Calculated properties

1. rock-salt RbI (space group Fm-3m): PBEsol volume 48.6 Å³/atom [measured: volume = 49.21 Å³/atom (diffraction)]
2. zinc-blende InP (space group F-43m), +3% biaxial strain in the (001) plane: GFN1-xTB (tight binding) volume 27.2 Å³/atom [measured: unstrained InP (F-43m): volume = 25.27 Å³/atom (diffraction)]
3. tetragonal CaV2F8 (space group No. 139): PBE+U volume 12.4 Å³/atom
4. zinc blende boron monoarsenide: GFN1-xTB (tight binding) volume 13.1 Å³/atom [measured: volume = 13.63 Å³/atom (diffraction)]
5. trigonal Ta2CrV2N5 (space group No. 156), uniaxial [0001] strain of +0.5%: PBEsol volume 9.3 Å³/atom
6. cubic Sr2PbHfO6 (space group No. 225): MACE-MPA-0 (machine-learned potential) volume 14.9 Å³/atom
7. hP12-WB2 (space group P63/mmc), -0.8% biaxial strain in the (10-10) plane: r2SCAN volume 9.0 Å³/atom [measured: unstrained WB2 (P63/mmc): volume = 8.91 Å³/atom (diffraction)]
8. half-Heusler ScAuSn (space group No. 216), uniaxial [001] strain of -1.5%: CHGNet 0.3.0+D3(BJ) (machine-learned potential) volume 22.0 Å³/atom [measured: unstrained ScAuSn (F-43m): volume = 22.04 Å³/atom (diffraction)]
9. cubic palladium disulfide: PW91 volume 17.7 Å³/atom [measured: PdS2 (Pbca): volume = 18.99 Å³/atom (diffraction)]
10. HfTiO4 (space group Cmmm): MACE-MPA-0 (machine-learned potential) volume 11.7 Å³/atom
11. Ag2ZnC4N4S4 (space group C2/c), -1.5% uniaxial strain along [100]: PBEsol volume 20.1 Å³/atom [measured: unstrained Ag2ZnC4N4S4 (C2/c): volume = 19.50 Å³/atom (178 K, diffraction)]
12. orthorhombic ordered Ge0.25Si0.75 (space group No. 42), (100)-plane biaxial strain: +1%: GFN1-xTB (tight binding) volume 24.0 Å³/atom
13. cubic Mg4OsN4 (space group No. 215): PET-OMat-S (machine-learned potential) volume 12.7 Å³/atom
14. trigonal GaB5N5As (space group No. 156): GFN1-xTB (tight binding) volume 9.5 Å³/atom
15. orthorhombic ordered HfSn0.5Ge0.5O4 (space group No. 65), (010)-plane biaxial strain: -1.5%: r2SCAN volume 11.3 Å³/atom
16. trigonal AuAlSSe (space group No. 156): PBE+D3(BJ) volume 23.3 Å³/atom